NaGaS2 (C2/c) was studied in vdW-DF3-opt2, where its computed bandgap equals 2.60 eV.
Within r2SCANh, Ni3O4 (Cmmm) is found to have a computed bandgap of 1.76 eV.
Ba$_{2}$LaBiO$_{6}$ (R$\bar{3}$) was studied in HSE06, where its computed bandgap equals 3.65 eV. In experiments on Ba2LaBiO6 (C2/m), the band gap is 1.6 eV (optical absorption).
Within HSE06, RbAu$_{2}$TaSe$_{4}$ (P2) is found to have a computed bandgap of 1.73 eV.
LiAuF$_{4}$ (lithium tetrafluoroaurate) (C2/m) was studied in HSE06, where its computed bandgap equals 4.23 eV.
Within r2SCAN, Cr3GaC (Pm-3m) (no spin) is found to have a computed bandgap of 0.00 eV.
Rb$_{2}$NaAgF$_{6}$ (Fm$\bar{3}$m) was studied in r2SCAN, where its computed bandgap equals 1.29 eV.
CsRb$_{2}$AuF$_{4}$ (P$\bar{3}$m1) was studied in G0W0 with spin-orbit coupling, where its computed bandgap equals 6.38 eV.
Within HSE06, Au$_{12}$S$_{5}$Br$_{2}$ (I$\bar{4}$2m) is found to have a computed bandgap of 1.87 eV.
Within HSE06, CuZnPS4 (I-4) is found to have a computed bandgap of 3.19 eV.
Within DD-RSH-CAM, Mg2SiS4 (I-42m) is found to have a computed bandgap of 5.81 eV.
Within r2SCAN, Ag$_{5}$Pb$_{2}$O$_{6}$ (P1) is found to have a computed bandgap of 0.32 eV. Experiment gives Ag5Pb2O6 (P-31m) a band gap of 0 eV (a metal, no gap).
ZrMn$_{2}$N (P4/mmm) was studied in r2SCAN+rVV10, where its computed bandgap equals 0.00 eV.
Within an optimally tuned hybrid with spin-orbit coupling, double perovskite Ba$_{2}$YSbO$_{6}$ is found to have a computed bandgap of 6.48 eV.
LiBO$_{2}$ (lithium metaborate) (Pna2$_{1}$) was studied in HSE06, where its computed bandgap equals 10.01 eV. Measurements on LiBO2 (P21/c) find an optical gap of 7.56 eV (vacuum-UV transmission cutoff).
TlAg$_{5}$Se$_{3}$ (P4/nbm) (start: HSE06) was studied in GW (G0W0@HSE06), where its computed bandgap equals 0.45 eV.
Rb2CdI4 (P21/m) was studied in HSE06, where its computed bandgap equals 3.78 eV.
SrCa$_{5}$Pb$_{3}$ (Imm2) was studied in HSE06, where its computed bandgap equals 0.99 eV.
Within PBE, NaCo₅O₈ (R3̄m, rhombohedral) is found to have a computed bandgap of 0.00 eV.
LaCoN$_{3}$ (C2/m) was studied in HSE06, where its computed bandgap equals 1.36 eV.
rock salt strontium oxide was studied in PBE0, where its computed bandgap equals 5.53 eV. In the lab, it shows a band gap of 5.8 eV.
Within r2SCAN, USiB (P63/mmc) is found to have a computed bandgap of 0.00 eV.
CsNbI$_{4}$Cl$_{2}$ (Cm) was studied in HSEsol, where its computed bandgap equals 1.44 eV.
LiScAl$_{2}$O$_{5}$ (Cmcm) was studied in HSE06, where its computed bandgap equals 4.70 eV.
Within DD-RSH-CAM with spin-orbit coupling, ordered MgTe$_{0.2}$Se$_{0.6}$S$_{0.2}$ (P1) is found to have a computed bandgap of 4.19 eV.
Within HSE06, rutile manganese dioxide is found to have a computed bandgap of 2.21 eV. When it is measured, the band gap is 0.26 eV (β).
ScFe (Pm$\bar{3}$m) was studied in PBE, where its computed bandgap equals 0.00 eV.
BaNiF$_{4}$ (barium nickel fluoride) (Cmc2$_{1}$) was studied in HSE06, where its computed bandgap equals 6.18 eV.
Within HSE06, calcite lutetium borate (R$\bar{3}$c) is found to have a computed bandgap of 6.91 eV.
Within r2SCAN, Cs3CoF5 (P-43m) is found to have a computed bandgap of 2.58 eV.
Within HSE06, bct-boron nitride is found to have a computed bandgap of 6.13 eV. Experimentally, BN (hexagonal, P63/mmc) has a band gap of 6.4 eV (approximate).
UNiGe (Pnma) was studied in r2SCAN, where its computed bandgap equals 0.00 eV.